Computed values

ordered PtNiGe0.75Si1.25 (Pm, No. 6); DFT-PBEsol; D(E) averaged from about 0.4 eV below to about 0.4 eV above E_F: 0.290 states/eV per atom
ordered Ta0.5Nb0.5N (Pmm2, No. 25), point defect Nb(Ta)^{0} (site 1 of 2), 24 atoms per supercell; DFT-PBEsol; D(E) averaged from about 0.4 eV below to about 0.4 eV above E_F: 0.099 states/eV per atom
Zr2CSn MAX phase (P6_3/mmc, No. 194); DFT (LDA); D(E) averaged from about 0.4 eV below to about 0.4 eV above E_F: 0.390 states/eV per atom
NbWSSe3 (Pmm2), neutral W vacancy (next to 2 S and 4 Se), 24-atom cell; DFT-PBE; D(E) averaged from about 0.4 eV below to about 0.4 eV above E_F: 0.480 states/eV per atom
ordered Sn0.4Si0.1Ge0.5 (R3m, No. 160), point defect N(Ge) (next to 3 Ge and 1 Sn), 6.67% N substitution; DFT-PBEsol; D(E) averaged from about 0.4 eV below to about 0.4 eV above E_F: 0.215 states/eV per atom
Zn3Sn (Pmmn), Ga substituting for Zn (next to 3 Sn and 7 Zn), 4.17% Ga; DFT-PBE; D(E) averaged from about 0.4 eV below to about 0.4 eV above E_F: 0.359 states/eV per atom
ordered Sn0.5Ge0.5 (Fmmm, No. 69), point defect Zn(Ge), +3% equibiaxial strain parallel to (001), Zn doping level 10%; DFT-PBE; D(E) averaged from about 0.4 eV below to about 0.4 eV above E_F: 0.443 states/eV per atom
ZrCo2 (Fd-3m, No. 227), point defect v(Zr)^{0}, 24 atoms per supercell; DFT (LDA); D(E) averaged from about 0.4 eV below to about 0.4 eV above E_F: 1.326 states/eV per atom
NbWC2 (P4/mmm, No. 123); LAK; D(E) averaged from about 0.4 eV below to about 0.4 eV above E_F: 0.400 states/eV per atom
NiAlO3 (R-3); DFT-PBE; D(E) averaged from about 0.4 eV below to about 0.4 eV above E_F: 0.408 states/eV per atom; spin polarization around the Fermi energy: 99.18 %; maximum local spin moment: 0.847 μB
BaFe2PbO6 (P4/mmm, No. 123), point defect F(O) (6-fold site), 16.7% F substitution; DFT (LDA); D(E) averaged from about 0.4 eV below to about 0.4 eV above E_F: 0.297 states/eV per atom; spin polarization around the Fermi energy: -38.84 %; net μ_spin per cell: 6.622 μB; maximum local spin moment: 2.738 μB
CaAlAs (P3m1, No. 156); DFT-PBEsol; D(E) averaged from about 0.4 eV below to about 0.4 eV above E_F: 0.119 states/eV per atom
WN(10-10) (P6_3mc, No. 186), t_film = 7.5 Å; WC; D(E) averaged from about 0.4 eV below to about 0.4 eV above E_F: 0.580 states/eV per atom
Hf4CN3 (R-3m, No. 166); DFT-PBEsol; D(E) averaged from about 0.4 eV below to about 0.4 eV above E_F: 0.236 states/eV per atom
tetragonal ZrAl3, point defect v(Al)^{0} (site 2 of 3), 40 atoms per supercell; DFT-r2SCAN; D(E) averaged from about 0.4 eV below to about 0.4 eV above E_F: 0.295 states/eV per atom
AuInO2 (R-3m, No. 166), point defect Au(i)^{0}, 28 atoms per supercell; DFT-r2SCAN; D(E) averaged from about 0.4 eV below to about 0.4 eV above E_F: 0.073 states/eV per atom
Fe (Fm-3m, No. 225); DFT (LDA) (remark: doubtful); D(E) averaged from about 0.4 eV below to about 0.4 eV above E_F: 1.588 states/eV per atom; VRH shear modulus G: 199.7 GPa; isotropic Young's modulus in the Voigt–Reuss–Hill (VRH) scheme: 502.0 GPa; elastic modulus C11: 508.3 GPa; elastic modulus C12: 261.8 GPa; elastic modulus C44: 276.0 GPa [observed: Fe (Im-3m): shear modulus = 82.19 GPa (single crystal, resonant ultrasound at room temperature), Young's modulus = 210 GPa (99% Fe)]
ordered Sn0.25Ge0.375Si0.375 (P1, No. 1), point defect Al(Si) (site 4 of 6), 1 of 12 replaced; DFT-PBEsol; D(E) averaged from about 0.4 eV below to about 0.4 eV above E_F: 0.120 states/eV per atom
MnP-type PdGe; DFT-r2SCAN; D(E) averaged from about 0.4 eV below to about 0.4 eV above E_F: 0.280 states/eV per atom
ordered W0.5Mo0.5GeSi (Amm2, No. 38), point defect Hf(W), 25% Hf substitution; r2SCAN+SOC; D(E) averaged from about 0.4 eV below to about 0.4 eV above E_F: 0.218 states/eV per atom
TiWSi4 (F222, No. 22), point defect v(W)^{0}, 36 atoms per supercell; rev-vdW-DF2; D(E) averaged from about 0.4 eV below to about 0.4 eV above E_F: 0.339 states/eV per atom
Pt6TiSi2 (P3, No. 143), point defect Sb(Si) (site 1 of 2), 1 of 6 replaced; DFT-PBE; D(E) averaged from about 0.4 eV below to about 0.4 eV above E_F: 0.286 states/eV per atom
cubic Laves phase LaRu2, point defect Pt(Ru), 1 of 16 replaced; PW91; D(E) averaged from about 0.4 eV below to about 0.4 eV above E_F: 1.342 states/eV per atom
GeSi3C3Sn (P3m1, No. 156), point defect v(Ge)^{0}, biaxial ε_∥ = -1.5%, (0001) plane in the ordered lattice's basis, cell size 32 atoms; DFT-PBEsol (remark: doubtful); D(E) averaged from about 0.4 eV below to about 0.4 eV above E_F: 0.109 states/eV per atom
AuIn2 (P4/nmm, No. 129), point defect v(In)^{0} (next to 5 Au and 8 In), 24 atoms per supercell; r2SCAN+rVV10 (remark: doubtful); D(E) averaged from about 0.4 eV below to about 0.4 eV above E_F: 0.371 states/eV per atom
ordered Ta0.25Nb0.75SSe (P3m1, No. 156), point defect v(Nb)^{0} (site 1 of 3), 36 atoms per supercell; r2SCAN+D3(BJ) (remark: doubtful); D(E) averaged from about 0.4 eV below to about 0.4 eV above E_F: 0.551 states/eV per atom
NiCuAl (P3m1, No. 156); DFT-PBE; D(E) averaged from about 0.4 eV below to about 0.4 eV above E_F: 0.581 states/eV per atom
ZrNbCN (R3m, No. 160), point defect C(N)^{0}, 28 atoms per supercell; DFT-PBEsol; D(E) averaged from about 0.4 eV below to about 0.4 eV above E_F: 0.311 states/eV per atom
ordered Ge0.25Si0.75 (R-3, No. 148), point defect In(Ge), 1 of 8 replaced; DFT-PBEsol; D(E) averaged from about 0.4 eV below to about 0.4 eV above E_F: 0.168 states/eV per atom
infinite-layer CaCuO2; PBE+D3(BJ); D(E) averaged from about 0.4 eV below to about 0.4 eV above E_F: 0.177 states/eV per atom
V2CoNiSi2 (P-4m2, No. 115), point defect Co(i)^{0}, 24 atoms per supercell; DFT-r2SCAN (remark: doubtful); D(E) averaged from about 0.4 eV below to about 0.4 eV above E_F: 0.566 states/eV per atom; spin polarization around the Fermi energy: 77.66 %; net μ_spin per cell: 6.914 μB
IrCo (R-3m, No. 166), biaxially strained by -1.5% in the (0001) plane ({111} in cubic notation); DFT-PBE (remark: not the ground state); D(E) averaged from about 0.4 eV below to about 0.4 eV above E_F: 1.381 states/eV per atom; spin polarization around the Fermi energy: -12.82 %; maximum local spin moment: 1.448 μB